formula, space group, case, expt., functional, remark, result
orthorhombic Mg3 S2 Se1 Te1 Zn1, Pmm2, "Pmm2 ordering, 29% unlike pairs", -, MS-PBEl, -, calculated band gap Eg 2.1 eV
tetragonal Rh1 V1, P4/mmm, shear strain of +2.25% between the [110] and [001] directions, -, DFT-r2SCAN, -, calculated band gap Eg 0.0 eV
rock-salt YN, Fm-3m, -1.6% biaxial strain in the (110) plane, -, MACE-MPA-0+D3(BJ) (machine-learned potential), without LO-TO splitting, top zone-centre optical mode 271 1/cm
triclinic C4H8N10O8, P-1, (010)-plane biaxial strain: +0.8%, -, ωB97X, -, calculated band gap Eg 8.6 eV
CaZn2Ga, R-3m, on the lattice of CaCu2Ga, -, PET-OMAD-S (machine-learned potential), -, compression modulus 66 GPa
cubic Co4 Na1 O8 Y1, F-43m, -, -, DFT-PBEsol, -, enthalpy of formation -1.6 eV/atom
monoclinic Hg2 Mg1 S3, Cm, Cm atomic arrangement, -, DFT (LDA), -, V/N 24 A^3/atom
orthorhombic carbon diselenide (CSe2), Pbcn, -, -, PBEsol+D3, doubtful, CBM effective mass 1.44 m₀
hexagonal Cu6 In1 Sn1, P-6m2, (0001)-plane biaxial strain: -1.5%, -, optPBE-vdW, -, calculated band gap Eg 0.0 eV
demicheleite-(Cl) (bismuth sulfochloride), -, -, -, AM05, -, hole eff. mass (directional harmonic avg.) 0.766 m₀
tetragonal Co2 Mn1 Ni9, P4/mmm, -, -, MEAM (force field), -, compression modulus 189 GPa
trigonal As4 Hg1 Mg4 Zn1, P3m1, -, -, DFT (LDA), -, V/N 20 A^3/atom
tetragonal bismuth ferrite, -, "+3% strain along [100], no Poisson relaxation", "BiFeO3 (perovskite): saturation moment per atom = 0.01 μB (in a saturating field, 5 K, weak ferromagnetism of canted antiferromagnet, epitaxial film, SQUID magnetometry)", r2SCAN+rVV10, -, magnetic moment per atom 0.0 μB/atom
cubic Ag1 Li2 Sc1, Fm-3m, at the lattice parameters of ScAgZn2, -, DFT-r2SCAN, -, electronic density of states near the Fermi level (within about 0.2 eV) 1.239 states/eV per atom; mean Fermi velocity ⟨vF⟩ 2.736 10⁵ m/s
Cd2Sn2SiO8, C2/m, at 2.5 GPa, -, PBEsol+D3, -, calculated min. direct gap 0.965 eV
monoclinic Cr1 F5 Ni1, C2/c, -, -, MACE-MPA-0 (machine-learned potential), without LO-TO splitting, top zone-centre optical mode 630 1/cm
FeSbO4, I41md, "+2.4% biaxial strain in the (001) plane, other dimensions held", -, PET-OMat-S (machine-learned potential), -, energy difference ΔE with respect to the unstrained lattice 13.80 meV atom⁻¹; mean biaxial stress (tension positive) 7.472 GPa
trigonal S4 Se2 Te2 V3 W1, P3m1, -, -, r2SCAN+D3(BJ), -, magnetic moment per atom 0.3 μB/atom
D0a MoNi3, -, -, volume = 11.90 Å³/atom (diffraction), GAM, -, V/N 12 A^3/atom
cubic Ag1 In1 Sn1, F-43m, at the lattice parameters of CuInSn, -, DFT (LDA), -, electronic density of states near the Fermi level (within about 0.2 eV) 0.309 states/eV per atom; mean Fermi velocity ⟨vF⟩ 12.12 10⁵ m/s
tetragonal bismuth niobate (BiNbO4), I4_1/a, -, -, DFT-PBEsol, -, CBM effective mass 0.96 m₀
orthorhombic carbon disulfide (CS2), Pbcn, -, -, PBEsol+D3(BJ), -, calculated min. direct gap 3.071 eV
monoclinic Au6 In1 Sn2, C2/m, -, -, DFT-PBEsol, -, V/N 20 A^3/atom
monoclinic Cu1 Gd2 Zn2, C2/m, -, -, DFT-PBEsol, -, mean distance between the Gd site and its first-shell neighbors 3.267 angstrom